DFT results

rocksalt PbTe [Fm3̄m, no. 225] | DFT (LDA) | calculated band gap 0.7 eV; vs observed: band gap 0.31 eV (direct)
thortveitite-type Cd₂As₂O₇, (110) face, film 10.9 angstroms in thickness | r²SCAN+rVV10 | calculated band gap 2.5 eV
zircon-type VYO₄ | LDA+U | calculated band gap 3.2 eV; vs observed: band gap 3.8 eV (zircon, single crystal, optical absorption and reflectance)
HInO₂ [Pmn2₁, no. 31], (100) face, film 8.2 angstroms in thickness | HSE06@PBE | calculated band gap 3.1 eV; vs observed: HInO2 (Pmn21): optical gap 3.7 eV (at an unstated temperature, by diffuse reflectance, on a powder)
B6N3As2P [P31m] | DFT-HSE06 | calculated band gap 0.9 eV
NiPtGeSi [P2₁, no. 4], (100) face, film 9.7 angstroms in thickness | DFT-PBE | calculated band gap 0.0 eV
TiTlCsF₆ [P3m1, no. 156] | DFT (LDA) | calculated band gap 4.1 eV
awaruite (FeNi₃), (111) face, film 4.1 angstroms in thickness | DFT-PBE | calculated band gap 0.0 eV
wurtzite AlN [P63mc], (11-20) surface, 6.3 Å film | DFT-HSE06 | calculated band gap 4.0 eV; vs observed: bulk AlN (2H, P63mc): band gap 6.05 eV (direct)
Sn₂MgO₃ [P2₁/m, no. 11] | AM05 | calculated band gap 1.2 eV
Mo₂WS₆ [Cm, no. 8], free-standing 2D crystal, 1-layer | DFT-HSE06 | calculated band gap 2.2 eV
AlSc₄YN₆ [C2/m, no. 12] | SCAN | calculated band gap 0.6 eV
ordered Cd₀.₂Hg₀.₈Se [I4̄m2, no. 119], (100) face, film 6.6 angstroms in thickness | r²SCAN+D3(BJ) | calculated band gap 0.9 eV
β-Si₃N₄ [P6₃/m, no. 176], (0001) face, film 5.8 angstroms in thickness | HSE06@PBE | calculated band gap 3.7 eV; vs observed: bulk Si3N4 (amorphous): band gap 5.0 eV (approximate value)
AlBN2 [P3m1] | DFT-HSE06 | calculated band gap 5.5 eV
InNi₂Sc₂ [P4/mbm, no. 127], (100) face, film 10.6 angstroms in thickness | DFT-PBEsol | calculated band gap 0.0 eV